{"compound": "V2ScN2Cl", "space_group": "P-6m2", "method": "PET-MAD-S 1.6 (machine-learned potential)", "VRH shear modulus G [GPa]": 92.32, "Young's modulus (Voigt–Reuss–Hill average) [GPa]": 230.4, "elastic stiffness constant C11 [GPa]": 249.9, "elastic stiffness constant C12 [GPa]": 22.65, "elastic stiffness constant C13 [GPa]": 126.0, "elastic stiffness constant C33 [GPa]": 468.8}
{"compound": "lautite (CuAsS)", "space_group": "Pnma", "system": "+1% biaxial strain in the (001) plane", "lab value": "unstrained CuAsS (Pnma): volume 19.37 Å³/atom (diffraction)", "method": "DFT-LDA", "atomic volume [Å3/atom]": 19}
{"compound": "YGa4InN6", "space_group": "P3m1", "system": "(0001) plane strained biaxially by -1.5%", "method": "GLLB-SC", "calculated lowest direct band-gap energy E_dir [eV]": 1.682}
{"compound": "Ga2NAs", "space_group": "R3m", "system": "+1.5% [11-20]/[0001] shear strain", "method": "r2SCAN+D3(BJ)-ATM", "calculated band-gap energy [eV]": 0.0}
{"compound": "ScTeCl", "system": "2D form, in-plane uniaxial ε = +3.6%, ⊥ shortest lattice translation", "method": "DFT-LDA", "remark": "without LO-TO splitting", "ω_max(Γ) [cm⁻¹]": 454}
{"compound": "wurtzite InN", "space_group": "P63mc", "method": "r²SCAN", "lowest zone-center optical phonon frequency (negative if imaginary) [cm⁻¹]": 87.05}
{"compound": "hcp Cd", "method": "r²SCAN", "DOS near E_F (about ±0.2 eV) [states/eV per atom]": 0.213, "Fermi velocity averaged over the Fermi surface [10⁵ m/s]": 13.88}
{"compound": "MnCuO2", "space_group": "P-1", "system": "[001] axis strained uniaxially by +3%", "lab value": "unstrained MnCuO2 (C2/m): volume 11.38 Å³/atom (diffraction)", "method": "SevenNet-0 (machine-learned potential)", "atomic volume [Å3/atom]": 12}
{"compound": "Pd2CaAs2", "space_group": "I4/mmm", "system": "(001) plane strained biaxially by +3%", "lab value": "unstrained Pd2CaAs2 (ThCr2Si2 type, collapsed tetragonal, I4/mmm): band gap 0 eV (a metal, no gap)", "method": "GGA-PBEsol", "calculated band-gap energy [eV]": 0.0}
{"compound": "Fe4ScLa", "space_group": "F-43m", "system": "[001] axis strained uniaxially by +2%", "method": "PET-OMat-S (machine-learned potential)", "E_strain [meV atom⁻¹]": 1.697, "uniaxial tensile stress (negative in compression) [GPa]": 1.732}
{"compound": "Zn3Mg2S4Se", "space_group": "R3m", "system": "(0001) plane strained biaxially by +1.5%", "method": "GGA-PBEsol", "m_h* (harmonic average over directions) [m_e]": 0.407, "E_strain [meV atom⁻¹]": 3.350, "average in-plane stress (σ_xx + σ_yy)/2 (tensile > 0) [GPa]": 1.737}
{"compound": "CaMg9Co2", "space_group": "P6/mmm", "method": "GGA-PBEsol", "DOS near E_F (about ±0.4 eV) [states/eV per atom]": 0.710}
{"compound": "Fe8Mo3Ti", "space_group": "P3m1", "method": "EAM (force field)", "VRH shear modulus G [GPa]": 84.54, "Young's modulus (Voigt–Reuss–Hill average) [GPa]": 222.8, "elastic stiffness constant C11 [GPa]": 330.5, "elastic stiffness constant C12 [GPa]": 145.7, "elastic stiffness constant C13 [GPa]": 140.5, "elastic stiffness constant C33 [GPa]": 322.0}
{"compound": "Ga4NPAs2", "space_group": "P-42m", "system": "at 2 GPa", "method": "GGA-PBEsol", "atomic volume [Å3/atom]": 18}
{"compound": "NbW2S5Se", "system": "sheet, -3% uniaxial strain along a shortest lattice vector", "method": "PET-OMat-S (machine-learned potential)", "E_strain [meV atom⁻¹]": 10.03, "uniaxial membrane stress (negative in compression) [N/m]": -3.558}
{"compound": "Be4TeSe3", "space_group": "P-43m", "method": "GGA-PBEsol", "remark": "without LO-TO splitting", "ω_max(Γ) [cm⁻¹]": 615}